Computed values

Crystal & Symmetry & Theory & Remark & Result & measured \\
\hline
D022 tantalum trialuminide & - & CHGNet 0.3.0 (machine-learned potential) & - & volume per atom 16 Å³ per atom & volume = 15.75 Å³/atom (293 K, diffraction) \\
WHfO$_5$ & I4mm & LDA & doubtful: it includes the strain energy of another functional's geometry & formation energy from the elements -2.9 eV/atom & - \\